Computed values

hexagonal lanthanum chloride(0001) surface, thickness t = 4.4 Å | HSE06@PBE | calculated electronic band gap: 7.2 eV [lab value: bulk LaCl3 (P63/m): band gap = 7.0 eV]
2H-silicon carbide, neutral C-on-Si antisite defect (C_Si), cell size N_atoms = 48 | PBE | mean radial displacement of the defect's first coordination shell (positive outward): -0.216 Å | max. displacement of host atoms: 0.222 Å
tetratantalum hafnium pentacarbide (HfTa4C5) [R-3m], neutral C vacancy (V_C) (site 1 of 3), cell size N_atoms = 40 | PBEsol | mean radial displacement of the defect's first coordination shell (positive outward): 0.052 Å | max. displacement of host atoms: 0.066 Å
CeAl2 [Fd-3m], neutral Ce vacancy, 24-atom cell | PBEsol (remark: doubtful) | net spin magnetic moment per cell: 5.812 Bohr magnetons
CsTlClI [P4mm] | LDA | calculated min. direct gap: 2.575 eV
Zn2SSe [P-4m2], neutral Zn interstitial (Zn_i), cell size N_atoms = 32 | PBE | max. displacement of host atoms: 0.123 Å
thortveitite-type scandium disilicate | PBEsol | a: 6.482 Å | lattice parameter b: 8.489 Å | c-axis lattice parameter: 4.697 Å | conventional unit cell angle β: 102.7 deg [lab value: a = 6.505, b = 8.501, c = 4.68 Å (295 K, powder X-ray diffraction, on the paper's own axes)]
cubic perovskite BaNbO3 [Pm-3m] | HSE06 | calculated electronic band gap: 0.0 eV
MnCoPt3Ni3 [P4mm] | PBEsol | D(E) averaged from about 0.4 eV below to about 0.4 eV above E_F: 1.233 states/eV per atom | degree of spin polarisation around E_F: -33.65 % | largest atomic spin magnetic moment: 3.377 Bohr magnetons
PbSb2O6-type calcium metaantimonate(11-20) surface, thickness t = 5.3 Å | HSE06 | ionisation energy: 8.1 eV
ReRu(10-10) surface [R-3m], thickness t = 5.5 Å | vdW-DF-C09 | D(E) averaged from about 0.2 eV below to about 0.2 eV above E_F: 1.178 states/eV per atom
Pt2GeSi(100) surface [Pmma], thickness t = 9.8 Å | r2SCAN | γ_surf: 0.6 J m⁻²